crystal & space group & system & lab value & method & remark & calculated minimum vertical band gap [eV] \\
\hline
Sb2SeTe2 & P21/m & sheet, 2 layers & bulk Sb2SeTe2 (alloy, R-3m): band gap 0.38 eV (4.2 K, infrared transmission) & HSE06+D3 & - & 0.801 \\
KNaTl2O2 & Cm & (010) surface, 3.5 Å film & - & HSE06 & - & 2.510 \\
(100) monoclinic SrIn₂I₄ surface & C2/m & 12.2 Å thick layer & - & PBEsol & - & 2.464 \\
(001) cotunnite lead(II) chloride surface & Pnma & 10.0 Å thick layer & bulk PbCl2 (orthorhombic, Pnma): band gap 4.88 eV (298 K) & HSE06 & - & 3.786 \\
(100) monoclinic Ba₂SbSnP surface & P2₁/m & 22.1 Å thick layer & - & N12-SX & - & 0.622 \\
tetragonal TlAlPo₂ & I4/mcm & - & - & SCAN+rVV10 & - & 0.437 \\
RbAgS3 & C2/c & (001) surface, 14.0 Å film & - & HSE06 & - & 2.623 \\
monoclinic In₃Al₂N₃P₂ & Cm & - & - & r²SCAN+rVV10 & doubtful: the gap is so narrow that the bands may be crossed or inverted & 0.061 \\
Ba6PtS5 & C2/m & (010) surface, 6.7 Å film & - & HSE12s+SOC & - & 1.584 \\
(010) monoclinic InAlPSb surface & Cc & 4.2 Å thick layer & - & HISS+SOC & - & 2.518 \\
(110) monoclinic Sn₂Zr₃Se₈ surface & C2/m & 6.7 Å thick layer & - & HISS & - & 1.695 \\
(110) cubic Fr₂ScAgCl₆ surface & Fm3̄m & 7.3 Å thick layer & - & HISS+SOC & - & 5.513 \\
(110) orthorhombic SrScCuSeTe₂ surface & Cmcm & 4.0 Å thick layer & - & PBEsol & - & 0.810 \\
In4AlAs3Sb2 & Cm & (010) surface, 4.4 Å film & - & HSE06 & - & 2.010 \\
monoclinic Y₄N₂STe₂ & C2/m & - & - & HSE06 & - & 1.735 \\
(001) orthorhombic Ca₂ZnO₃ surface & Immm & 14.5 Å thick layer & - & r²SCAN+D3(BJ)-ATM & - & 1.804 \\
(100) monoclinic beryllium diphosphide surface & P2₁/c & 7.9 Å thick layer & - & HSE12s & - & 1.927 \\
monoclinic RuPtO₄ & P2₁/c & - & - & HSE06 & doubtful & 0.679 \\
Mg2PbS3 & P-3m1 & (11-20) surface, 9.5 Å film & - & PBEsol & - & 0.781 \\
(112̄0) trigonal CsKCd₂Sb₂ surface & P3̄m1 & 7.2 Å thick layer & - & HISS & - & 1.184 \\
MgCu2Se2 & R-3m & (11-20) surface, 15.7 Å film & - & WC & - & 0.352 \\
(010) monoclinic monocalcium aluminate surface & P2₁/m & 5.7 Å thick layer & - & LDA & - & 4.001 \\
Ga2SeS & Pm & sheet, 1 layer & - & HSE12s & - & 3.142 \\
(112̄0) trigonal CsCdBiBr₆ surface & P312 & 14.5 Å thick layer & - & HSE06 & - & 4.235 \\